In2AlAs2Sb (#164), biaxially strained by -0.5% in the (0001) plane; HSE06 hybrid DFT; electronic DOS in a window of about ±0.2 eV centered on the Fermi energy 0.357 states/eV per atom
BaTiPb2O6 (#216); HSE06 hybrid DFT; computed direct gap Eg,dir 3.203 eV
MoFe2B4 (#71); r2SCAN meta-GGA; lattice constant a 3.003 Å; cell parameter along the b axis 3.044 Å; lattice parameter c 12.66 Å; ρ 7.196 g/cc; average nearest-neighbour interatomic distance 1.950 Å; distance from molybdenum to the closest atom in its first coordination shell 2.327 Å [measured: a = 2.984, b = 3.128, c = 12.7 Å (diffraction, on the paper's own axes)]
Co4AgRu5 (#123); PBEsol+SOC; electronic DOS in a window of about ±0.2 eV centered on the Fermi energy 1.308 states/eV per atom; maximum site-projected spin moment 0.762 μ_B; largest single-atom μ_orb (magnitude) 0.024 μ_B
TaMn2In (P4/mmm), spins ferromagnetic; GGA-PBEsol; formation energy from the elements 0.02 eV atom⁻¹
C18H10Cl2O2Te2 (P-1); HSE06+D3; computed band gap 1.56 eV
hexagonal WSi2 (P6222), -1% uniaxial strain along [0001]; GGA-PBEsol; 589 nm reflectivity 53.80 %; n(589 nm) 5.245; 589 nm extinction coefficient 2.532; n(193 nm) 2.351; 193 nm extinction coefficient 3.655 [measured: unstrained WSi2 (C11b, I4/mmm): refractive index = 1.159 (single crystal, at 193.7 nm, in the basal plane, reflectivity and ellipsometry)]
Pt5ZnSi (#123); r2SCAN meta-GGA; atomic volume 15.1 Å³/atom
Nb2Mn3Au (#194); r2SCAN meta-GGA; K0 243 GPa
La6Mn2InGaS14 (#143), spin polarisation off; HSE06 hybrid DFT (remark: doubtful: two programs disagree under PBEsol); total energy relative to the ferromagnetically initialized calculation 2928 meV per Mn atom
ScNbMnFe (#131); PET-OMat-S (machine-learned potential); formation energy from the elements -0.05 eV atom⁻¹
Lu2MoO6 (#121); LAK; computed direct gap Eg,dir 4.147 eV
EuCo4P3 (#123); HSE06 hybrid DFT; magnetic moment per atom 0.87 Bohr magnetons per atom
C2H4Sb4 (#9), at a pressure of 4.5 GPa; r2SCAN+D3(BJ) (remark: doubtful: two programs disagree under rVV10); distance from antimony to the closest atom in its first coordination shell 1.862 Å
Ga2AlB2P5 (R3m), R3m order with 36% unlike pairs; PET-OMAD-S (machine-learned potential); energy relative to the R3m ordering with 14% unlike pairs 4.401 meV atom⁻¹
PdAuSn (#216); GGA-PBEsol; electronic DOS in a window of about ±0.2 eV centered on the Fermi energy 0.475 states/eV per atom; average vF 9.287 10⁵ m/s; c11 104.6 GPa; c12 122.8 GPa; c44 -16.48 GPa